We ran HSE06@PBE on tetragonal Cd2ZnS3 (I-4m2) and found that its calculated smallest direct gap is 2.313 eV.

When calcite-type aluminum orthoborate is calculated with HSE06@PBE, the calculated smallest direct gap is 8.112 eV.

We ran HSE06@PBE on rhombohedral LaAlO3 (R-3c) (at 4 GPa) and found that its calculated smallest direct gap is 5.903 eV. When LaAlO3 (R-3c) at ambient pressure is measured, the band gap is 5.6 eV (single crystal, optical measurement).

When hexagonal lanthanum oxide (+1% uniaxial strain along [11-20], other dimensions held) is calculated with HSE06@PBE, the calculated smallest direct gap is 5.827 eV. Experiment gives La2O3 (C-form, Ia-3) an optical gap of 5.6 eV (film, onset of strong absorption, UV absorption edge).

We ran RPBE on cubic barium fluoride and found that its calculated smallest direct gap is 6.680 eV. In the lab, it shows a smallest direct gap of 11.0 eV (fluorite, single crystal, Γ15-Γ1 interband transition, above exciton peak, reflection spectra).

When KO3Cl phase II (R3m) is calculated with GW (G0W0@PBE), the calculated smallest direct gap is 8.580 eV. Measurements on KO3Cl (P21/m) find a band gap of 8.0 eV (reflection and photoemission yield spectra).

We ran HSEsol on trigonal YScAlN3 (P3m1) and found that its calculated smallest direct gap is 2.528 eV.

We ran HSE06@PBE on YGaN2 (P3m1) (-2% biaxial strain in the (0001) plane) and found that its calculated smallest direct gap is 2.528 eV.

We ran GW (G0W0@PBE) on SrZn2As2 (P-3m1) and found that its calculated smallest direct gap is 0.927 eV.

We ran GW (G0W0@PBE) on trigonal GeSi3 (P3m1) (-1% biaxial strain in the (0001) plane) and found that its calculated smallest direct gap is 1.486 eV.

When hexagonal potassium antimonide is calculated with DFT (r2SCAN), the calculated smallest direct gap is 0.823 eV. In experiments on it, the band gap is 1.1 eV (α).

We ran DFT (PBE) on tetragonal rutile tin dioxide (at 12 GPa) and found that its calculated smallest direct gap is 1.577 eV. Measurements on SnO2 (rutile, P42/mnm) at ambient pressure find a band gap of 3.7 eV (0 K).

When half-Heusler ZrPdSn is calculated with B3PW91, the calculated smallest direct gap is 1.867 eV.

When TlBiS2 (R-3m) is calculated with optB88-vdW, the calculated smallest direct gap is 0.467 eV. Experiment gives TlBiS2 (R-3m) a band gap of 0.4 eV.

We ran hybrid DFT (HSE06) on tetragonal SnGeSi4 (I-4m2) (+4.5% biaxial strain in the (001) plane, other dimensions held) and found that its calculated smallest direct gap is 0.687 eV.

We ran GW (G0W0@PBE) on AlBN2 (P-4m2) and found that its calculated smallest direct gap is 4.518 eV.

When zinc-blende lithium iodide is calculated with GW (G0W0@PBE), the calculated smallest direct gap is 6.384 eV. When LiI (Fm-3m) is measured, the band gap is 5.9 eV.

We ran DFT (PBEsol) on ScInGaN3 (P3m1) and found that its calculated smallest direct gap is 1.787 eV.

We ran HSE06@PBE on chalcopyrite lithium aluminum telluride and found that its calculated smallest direct gap is 2.976 eV.

When scheelite-type barium molybdate is calculated with revTPSS, the calculated smallest direct gap is 4.176 eV. Measurements on BaMoO4 (I41/a) find a band gap of 4.43 eV (Urbach fit of absorption edge).

We ran GW (G0W0@PBE) on rock-salt strontium telluride (at 1 GPa) and found that its calculated smallest direct gap is 3.485 eV. As measured, SrTe (Fm-3m) at ambient pressure has a smallest direct gap of 3.6 eV (optical spectroscopy).

We ran HSE06@PBE on α-cristobalite silica (P41212) and found that its calculated smallest direct gap is 7.407 eV. In the lab, SiO2 (P42/mnm) shows an optical gap of 8.75 eV (single crystal, 290 K, optical absorption threshold).

When rock-salt rubidium bromide (Fm-3m) (at 4.5 GPa) is calculated with GW (G0W0@PBE), the calculated smallest direct gap is 7.220 eV. Experiment gives RbBr (Fm-3m) at ambient pressure a band gap of 7.7 eV (single crystal).

When tetragonal platinum(II) sulfide (P42/mmc) (+1.5% uniaxial strain along [001]) is calculated with DFT (PBEsol), the calculated smallest direct gap is 0.421 eV. When PtS (tetragonal, B17, P42/mmc) is measured, the band gap is 0.64 eV (polycrystal, thermal gap, p-type).

When Cs2AgSbCl6 double perovskite (Fm-3m) is calculated with PBEsol+D3, the calculated smallest direct gap is 2.255 eV.

We ran GW (G0W0@PBEsol) on cubic LiMgAs (F-43m) (at 5 GPa) and found that its calculated smallest direct gap is 3.140 eV.

When rhombohedral magnesium metagermanate (R-3c) is calculated with DFT (LDA), the calculated smallest direct gap is 2.422 eV. In experiments on MgGeO3 (Pbca), the optical gap is 5.68 eV (polycrystal, 295 K, diffuse reflectance).

We ran GW (G0W0@PBE) on TiNiSi (F-43m) and found that its calculated smallest direct gap is 2.155 eV.

We ran HSE06@PBE on NaSbN2 (R-3m) and found that its calculated smallest direct gap is 3.074 eV.

When TiSi3C4 (P-4m2) (+2% biaxial strain in the (001) plane, other dimensions held) is calculated with DFT (PBEsol), the calculated smallest direct gap is 1.314 eV.

When rock-salt calcium sulfide (-1.2% uniaxial strain along [001]) is calculated with HSE06@PBE, the calculated smallest direct gap is 4.368 eV. In the lab, unstrained CaS (NaCl type, Fm-3m) shows a smallest direct gap of 5.34 eV (single crystal, 2 K, direct gap at X point).

When layered hexagonal MgMoN2 (at 16 GPa) is calculated with HSE06@PBE, the calculated smallest direct gap is 2.344 eV.